Simulation summary

| Compound | Symmetry | Case | Functional | Remark | Top optical phonon [cm-1] | lab value |
|---|---|---|---|---|---|---|
| alpha-Sn | - | - | PBEsol | without LO-TO splitting | 182 | Sn (diamond cubic (alpha-Sn), Fd-3m): highest zone-centre phonon = 198 cm⁻¹ (film, 300 K, Raman spectroscopy) |
| Lu4InGaN6 | P2/m | - | PBEsol | without LO-TO splitting | 602 | - |
| Rb2NaInBr4 | P2/m | - | HSE06 | without LO-TO splitting | 118 | - |
| Ta2NbSi3C6 | P3m1 | - | PBEsol | without LO-TO splitting | 776 | - |
| LaLuS2 | R-3m | - | SevenNet-l3i5 (machine-learned potential) | without LO-TO splitting | 299 | - |
| Al2Se2Te | I41md | at 4 GPa | r2SCAN | without LO-TO splitting | 456 | - |
| MgMn2Se2Te | Imm2 | in the unit cell of MgZn2Se2Te | r2SCAN | without LO-TO splitting | 312 | - |
| InGaSTe | P-3m1 | -1% (0001) biaxial strain | r2SCAN+D3(BJ) | without LO-TO splitting | 289 | - |
| Cd2GaBiO6 | R3 | - | PBEsol | without LO-TO splitting | 609 | - |
| AuAgIn3Sn | Pmm2 | under 3 GPa | r2SCAN | without LO-TO splitting | 161 | - |
| ZnAlBS4 | I-4 | - | SevenNet-0 (machine-learned potential) | without LO-TO splitting | 604 | - |
| Li3As | Fm-3m | - | PET-OMAD-S (machine-learned potential) | without LO-TO splitting | 380 | - |
| SrCuO6I | P312 | - | AM05 | doubtful; without LO-TO splitting | 642 | - |
| AgMn2InTe4 | I-42m | +1.5% biaxial strain in the (001) plane, other dimensions held | PBEsol | without LO-TO splitting | 191 | - |
| damiaoite (PtIn2) | - | - | SOGGA | without LO-TO splitting | 143 | - |
| zinc-blende InSb | F-43m | at 1 GPa | PBEsol | without LO-TO splitting | 178 | InSb (F-43m) at ambient pressure: highest zone-centre phonon = 179.5 cm⁻¹ (300 K, THz-TDS and far-FTIR reflectivity) |